Fe3Ni6Zn (space group P21/m) by r2SCAN -> plasma frequency 5.27 eV, rms Fermi velocity ⟨v_F²⟩^(1/2) 4.43 ×10⁵ m/s, ρλ 11.5 ×10⁻¹⁶ Ω m², smallest principal plasma frequency 5.06 eV, maximum plasma energy ħω_p 5.41 eV, product of resistivity and electron mean free path along the most favourable axis 9.05 ×10⁻¹⁶ Ω m²
orthorhombic CuS by r2SCAN -> plasma frequency 3.41 eV, rms Fermi velocity ⟨v_F²⟩^(1/2) 5.17 ×10⁵ m/s, ρλ 22.0 ×10⁻¹⁶ Ω m², smallest principal plasma frequency 1.34 eV, maximum plasma energy ħω_p 4.08 eV, product of resistivity and electron mean free path along the most favourable axis 15.5 ×10⁻¹⁶ Ω m²; vs expt.: CuS (P63/mmc): plasma energy 4.5 eV (nanostructure, Drude fit)